MgRuPdIn (space group F-43m), -2.4% biaxial strain in the (111) plane by optB88-vdW -> density of states within about 0.2 eV of the Fermi level 0.441 states/eV per atom, mean Fermi velocity 5.291 10⁵ m/s, energy relative to the unstrained cell 16.02 meV/atom, mean in-plane stress, positive in tension -6.699 GPa
stannite Cu2HgSnSe4 (space group I-42m, no. 121) by PET-MAD-S 1.6+D3(BJ) (machine-learned potential) -> volume 24.3 Å³ per atom [expt.: volume 24.25 Å³/atom (diffraction)]
SrAgZn (space group P4/nmm, no. 129) by DFT-PBEsol -> resistivity times mean free path, ρλ (in the basal plane) 12.00 10⁻¹⁶ Ω m², resistivity times mean free path, ρλ (along c) 34.31 10⁻¹⁶ Ω m², Poisson's ratio (Hill average) 0.325, longitudinal speed of sound in a polycrystal 3.187 km/s, transverse speed of sound in a polycrystal 1.621 km/s, elastic Debye temperature 185.3 K
AuZn2Ga (space group P4/mmm, no. 123) by vdW-DF3-opt1 -> energy of formation -0.10 eV per atom
HgSnBiP (space group I212121, no. 24) by DFT-PBEsol (remark: without LO-TO splitting) -> top optical phonon 291 cm⁻¹
SrTiSb (space group I4/mmm, no. 139), lattice parameters set to SrScSb values by DFT-PBEsol -> lowest optical phonon at the zone centre (negative if imaginary) 52.97 cm⁻¹
Mg5SSe4 (space group Immm), +1.2% uniaxial strain along [010] by B1WC -> calculated smallest direct gap 2.853 eV
SrPb3Ga4O10 (space group P1, no. 1) by GW (G0W0 from r2SCAN) -> calculated band gap 2.87 eV